DFT results

We ran PBE linear response on C1b MnPtSb (transition: Curie) and found that its θCW (linear response) is 964 K and its magnon bandwidth from linear-response theory is 158 meV. When it is measured, the Curie-Weiss temperature is 670 K.
We ran DFT-r2SCAN on B20 RhSi (space group P213) and found that its theoretical band gap is 0.0 eV.
We ran r2SCAN+rVV10 on CsZnP (space group P63/mmc) and found that its crystal density is 4.58 g/cc, its E_hull (compound itself excluded from the hull) is -78 meV/atom and its cohesive energy per atom is 2.55 eV per atom.
We ran DFT-r2SCAN on rhombohedral Mg₄CdZnN₄ (space group No. 166) and found that its atomic volume is 14 Å^3/atom.
When orthorhombic Be₃B₂O₃N₂ (space group No. 36) is calculated with DFT-PBE, the magnetic moment per atom is 0.0 μB per atom.
When monoclinic CoCrO(PO₄) (space group No. 15) is calculated with r2SCANh, the atomic volume is 11 Å^3/atom.
We ran r2SCAN+rVV10 on orthorhombic EuHgSnS₄ (space group No. 40) and found that its largest site-resolved magnetic moment is 6.81 μ_B, its volume magnetization μ0M is 0.00 T and its ferromagnetic stabilization energy relative to the lowest competing magnetic order is -2 meV per magnetic atom.
We ran r2SCAN+U on monoclinic NaFeTi₃O₈ (space group No. 8) and found that its largest site-resolved magnetic moment is 3.88 μ_B, its volume magnetization μ0M is 0.00 T and its ferromagnetic stabilization energy relative to the lowest competing magnetic order is -94 meV per magnetic atom.
We ran DFT-r2SCAN on orthorhombic Sr₃Zn₂Al₂ (space group No. 71) and found that its magnetic moment per atom is 0.0 μB per atom.
When Li4Co3O2(PO4)2 (space group C2) is calculated with r2SCAN+U, the atomic volume is 11 Å^3/atom.
We ran DFT-r2SCAN on hexagonal RbHfCl₃ (space group No. 194) and found that its crystal density is 4.55 g/cc, its E_hull (compound itself excluded from the hull) is 279 meV/atom, its cohesive energy per atom is 3.99 eV per atom and its DOS(EF) is 0.19 per eV per atom.
When tetragonal LaTh₂H₆ (space group No. 139) is calculated with r2SCAN+rVV10, the B0 is 87 GPa.
We ran r2SCAN+rVV10 on Tl2MnCrCl6 (space group I4/mmm) and found that its theoretical band gap is 0.6 eV.
We ran DFT-r2SCAN on monoclinic Rb₂MgHfO₄ (space group No. 13) and found that its formation energy from the elements is -2.7 eV per atom.
We ran DFT-PBEsol on hexagonal LaAuSn (space group No. 186) and found that its crystal density is 9.97 g/cc and its DOS(EF) is 0.11 per eV per atom.
We ran PBEsol, at 300 K with vibrations on Tl2HgGeTe4 (space group I-42m) and found that its vibrationally corrected PBEsol equilibrium volume at 300 K is 31.02 Å^3/atom. When it is measured, the volume is 30.85 Å³/atom (175 K, diffraction).